Computed values

rhombohedral Bi in #166
functional: PBE
volume: 36.8 Å³ per atom
measured: volume 35.39 Å³/atom (diffraction)

Mg2TeSe in P-4m2
functional: PBE
volume: 30.5 Å³ per atom

MgZnGeO4 in #12
functional: r2SCAN
volume: 11.1 Å³ per atom

Hf2N2O in Cm
functional: PBEsol
volume: 11.6 Å³ per atom

HfSiO4 in #51
functional: SevenNet-l3i5 (machine-learned potential)
volume: 23.1 Å³ per atom
measured: HfSiO4 (I41/amd): volume 10.73 Å³/atom (diffraction)

spinel MgRh2O4
functional: LDA
volume: 10.8 Å³ per atom
measured: volume 11.08 Å³/atom (diffraction)

ordered W0.5Mo0.5Se0.5S1.5 in #156
functional: r²SCAN+D3(BJ)
volume: 18.5 Å³ per atom

ThPTe in #129
functional: SevenNet-l3i5 (machine-learned potential)
volume: 26.4 Å³ per atom

TiBrCl in #129
functional: SevenNet-l3i5 (machine-learned potential)
volume: 23.2 Å³ per atom

Li2SbAsO6 in R3
functional: r2SCAN
volume: 10.3 Å³ per atom

CuNiRh4S8 in #216
functional: LDA
volume: 15.9 Å³ per atom

Ga2O3 in #160
functional: MACE-MPA-0+D3(BJ) (machine-learned potential)
volume: 10.4 Å³ per atom
measured: Ga2O3 (C2/m): volume 10.44 Å³/atom (273 K, diffraction)